First-principles data

crystal, symmetry, case, functional, remark, result, experiment
Au2In2Sb (gold indium antimonide), #156, at 2 GPa, BEEF-vdW, -, density of states within about 0.2 eV of the Fermi energy 0.426 states/eV per atom, -
Al5N2As2Sb, #8, -, r2SCAN meta-GGA, -, density of states within about 0.2 eV of the Fermi energy 0.108 states/eV per atom, -
TaCo2, Fd-3m, -1.5% uniaxial strain along [111], r2SCAN meta-GGA, -, density of states within about 0.2 eV of the Fermi energy 0.843 states/eV per atom; spin polarisation of the electronic states near the Fermi level 14.36 %; largest local spin magnetic moment μ_spin 1.418 Bohr magnetons, -
Sc4AgNi2Li intermetallic, #166, -, HISS, -, density of states within about 0.2 eV of the Fermi energy 0.550 states/eV per atom, -
MoRh3Al2, P4/mmm, "+1.5% uniaxial strain along [001], other dimensions held", HSE06 hybrid DFT, "doubtful: the average over energy may be far from the value at the Fermi level itself, and can even change the other way", density of states within about 0.2 eV of the Fermi energy 0.202 states/eV per atom, -
ZrSnS2Se2, C2/m, -, vdW-DF3-opt2, -, density of states within about 0.2 eV of the Fermi energy 0.208 states/eV per atom, -
TiRuCu, Cmcm, -, MS-PBEl, -, density of states within about 0.2 eV of the Fermi energy 0.572 states/eV per atom, -
MoMnIrGe (molybdenum manganese iridium germanide), #216, +1% uniaxial strain along [001], r2SCAN meta-GGA, doubtful, density of states within about 0.2 eV of the Fermi energy 0.316 states/eV per atom; mean Fermi velocity ⟨vF⟩ 3.169 10⁵ m/s; spin polarisation of the electronic states near the Fermi level 80.36 %; largest local spin magnetic moment μ_spin 3.277 Bohr magnetons; mL (most magnetic element) 0.048 Bohr magnetons; strain energy 0.905 meV atom⁻¹, -
TiRh7 intermetallic, #225, -, WC, "doubtful: the k-mesh, or the interpolation on it, may be too coarse", density of states within about 0.2 eV of the Fermi energy 0.887 states/eV per atom, -
Mn3Pt intermetallic, #221, -, rMS-RPBEl, not the ground state, density of states within about 0.2 eV of the Fermi energy 1.013 states/eV per atom; mean Fermi velocity ⟨vF⟩ 3.705 10⁵ m/s; spin polarisation of the electronic states near the Fermi level 5.43 %; largest local spin magnetic moment μ_spin 1.088 Bohr magnetons, "ordered moment 3 μB (for Mn, give or take 0.3, at 77 K, by neutron diffraction, on a powder)"
Ca2Ir4CdSi3 (calcium iridium cadmium silicide), #115, -, r2SCAN meta-GGA, -, density of states within about 0.2 eV of the Fermi energy 0.304 states/eV per atom; shear modulus (VRH average) 48.89 GPa; isotropic Young's modulus in the Voigt–Reuss–Hill (VRH) scheme 132.8 GPa; elastic constant C11 220.7 GPa; elastic constant C12 115.2 GPa; elastic constant C13 124.4 GPa, -
BiTeSe3, #11, at 6 GPa, r2SCAN meta-GGA, -, density of states within about 0.2 eV of the Fermi energy 0.113 states/eV per atom, -